Simulation summary

We ran PET-MAD-S 1.6 (machine-learned potential) on cubic perovskite cesium calcium chloride (space group No. 221) and found that its cell volume per atom is 31.6 A^3/atom.
When CaCS3 (space group No. 167) is calculated with MACE-MPA-0 (machine-learned potential) (remark: doubtful: it relaxed to a cell whose proportions differ from the given one's by over 8%), the lowest optical-branch frequency at the BZ center (negative for an imaginary mode) is -87.89 cm-1.
When B1 tantalum carbide (at 15 GPa) is calculated with PET-OMAD-S (machine-learned potential), the cell volume per atom is 10.5 A^3/atom. In experiments on TaC (Fm-3m) at ambient pressure, the volume is 11.04 Å³/atom (diffraction).
We ran PBEsol on Cs2SnBr2Cl4 (space group No. 139) (remark: doubtful) and found that its directionally averaged hole effective mass (harmonic mean) is 1.298 mₑ.
When BaGaSnH (space group No. 156) is calculated with HSE06@PBE (remark: doubtful: the step to a band edge, which was taken from another method's bands, may not hold here), the calculated band gap E_g is 0.72 eV.
We ran PBEsol on CdMgS2 (space group No. 160) and found that its lowest optical-branch frequency at the BZ center (negative for an imaginary mode) is 57.96 cm-1.
We ran CHGNet 0.3.0 (machine-learned potential) on B2 LaMg (space group No. 221) and found that its cell volume per atom is 31.3 A^3/atom. In the lab, it shows a volume of 31.29 Å³/atom (diffraction).
We ran PBEsol on B2AlN3 (space group I-4m2) (remark: doubtful) and found that its directionally averaged hole effective mass (harmonic mean) is 0.781 mₑ.
When Al2PSb (space group No. 156) (-4.5% biaxial strain in the (0001) plane) is calculated with PBEsol, the cell volume per atom is 23.0 A^3/atom.
We ran PBEsol on rock salt barium telluride (at 2 GPa) and found that its VRH shear modulus G is 19.49 GPa, its modulus of elasticity (Hill average) is 50.44 GPa, its C11 is 101.5 GPa, its C12 is 10.52 GPa and its C44 is 10.13 GPa.
When Au2AgSn (space group No. 187) is calculated with r2SCAN+rVV10+SOC, the formation enthalpy is 0.02 eV atom⁻¹.
We ran PBEsol on B8PN7 (space group No. 156) and found that its isotropic average of the lattice thermal conductivity tensor at 300 K is 225.6 W/(m·K), its κ_L (⊥ c, 300 K) is 220.5 W/(m·K), its κ_ph ∥ c at 300 K is 235.7 W/(m·K) and its κ_l,avg (300 K, no isotope scattering) is 266.1 W/(m·K).
When InGa2AlAs4 (space group No. 121) is calculated with PBEsol, the formation enthalpy is -0.30 eV atom⁻¹.
We ran r²SCAN on VNbC (space group No. 119) and found that its c-axis resistivity–mean free path product is 16.71 10⁻¹⁶ Ω m².
We ran PBEsol on L12 Pd3Pt and found that its polycrystalline shear wave velocity is 2.002 km/s and its Debye temperature Θ_D from the average sound velocity is 275.2 K.
We ran PBEsol on GaAlP2 (space group No. 160) (on the lattice of InAlP2) and found that its lowest optical-branch frequency at the BZ center (negative for an imaginary mode) is 100.4 cm-1.